Computed values

PtAg5 (P-3m1) | r2SCAN meta-GGA | formation energy from the elements -0.02 eV atom⁻¹
WTc2P12 (C2/c) | r2SCAN meta-GGA | formation energy from the elements -0.37 eV atom⁻¹
Rb2In7Bi (P-4m2) | r2SCAN+rVV10 | formation energy from the elements -0.23 eV atom⁻¹
Ti4Pb (I4/m) | r2SCAN meta-GGA | formation energy from the elements -0.12 eV atom⁻¹; vs lab value: Ti4Pb (alloy, P63/mmc): formation enthalpy = -83 kJ/mol (high-temperature direct synthesis calorimetry)
Pt3Cu4 (R-3) | r2SCAN meta-GGA | formation energy from the elements -0.14 eV atom⁻¹
Lu5Pd4Si6 (Immm) | r2SCAN meta-GGA | formation energy from the elements -0.99 eV atom⁻¹
NaCl-type CaSe | r2SCAN meta-GGA | formation energy from the elements -2.32 eV atom⁻¹; vs lab value: formation enthalpy = -88 kcal/mol (298 K)
TbAs3Te6 (P21/m) | r2SCAN+rVV10 | formation energy from the elements -0.39 eV atom⁻¹
In2TeSe4 (C2/m) | r2SCAN+rVV10 | formation energy from the elements -0.47 eV atom⁻¹
MgCu5 (R32) | MS2 | formation energy from the elements 0.00 eV atom⁻¹
Pt4Cu7 (P-1) | r2SCAN meta-GGA | formation energy from the elements -0.13 eV atom⁻¹
Ca2V3O8 (C2/m) | r2SCAN+U | formation energy from the elements -2.84 eV atom⁻¹
Sc2IrCd (Pmmm) | r2SCAN meta-GGA | formation energy from the elements -0.73 eV atom⁻¹
Ge2N3H (Cmc21) | HSE06 hybrid DFT | formation energy from the elements -0.16 eV atom⁻¹
Zr2ZnN (P63/mmc) | r2SCAN meta-GGA | formation energy from the elements -1.06 eV atom⁻¹
Mg4Ga8Sn3SiN16 (I-4m2) | r2SCANh | formation energy from the elements -0.64 eV atom⁻¹
Cu4Ag3 (I4/mmm) | r2SCAN meta-GGA | formation energy from the elements 0.06 eV atom⁻¹
Er2FeGa8 (P4/mmm) | r2SCAN meta-GGA | formation energy from the elements -0.44 eV atom⁻¹
Y2RhGa (P21/m) | r2SCAN+rVV10 | formation energy from the elements -0.77 eV atom⁻¹
SrAu2SiSe4 (I222) | r2SCAN+rVV10 | formation energy from the elements -0.78 eV atom⁻¹
PbV12O30 (P1) | r2SCAN+U | formation energy from the elements -2.28 eV atom⁻¹
La2IrGa (Amm2) | r2SCAN meta-GGA | formation energy from the elements -0.71 eV atom⁻¹
BiSb3Te3 (R3m) | r2SCAN+rVV10 | formation energy from the elements -0.13 eV atom⁻¹
Sc2NiAl8 (P4/mmm) | r2SCAN meta-GGA | formation energy from the elements -0.50 eV atom⁻¹
Ba4Fe4O11 (Cmmm) | r2SCAN meta-GGA | formation energy from the elements -2.28 eV atom⁻¹
Ag2SnCl6 (R-3) | r2SCAN+rVV10 | formation energy from the elements -0.99 eV atom⁻¹
ScBC (P63/mmc) | r2SCAN meta-GGA | formation energy from the elements -0.66 eV atom⁻¹
HfPt5Si (P4/mmm) | r2SCAN meta-GGA | formation energy from the elements -1.03 eV atom⁻¹
Bi7FeGa16S32 (I4) | r2SCANh | formation energy from the elements -0.72 eV atom⁻¹
Hf6CN2 (P-31m) | DFT (PBEsol) | formation energy from the elements -1.12 eV atom⁻¹
orthorhombic BiNbO4 | r2SCAN+rVV10 | formation energy from the elements -2.36 eV atom⁻¹
MnNi4Zn3 (R-3m) | r2SCAN meta-GGA | formation energy from the elements -0.25 eV atom⁻¹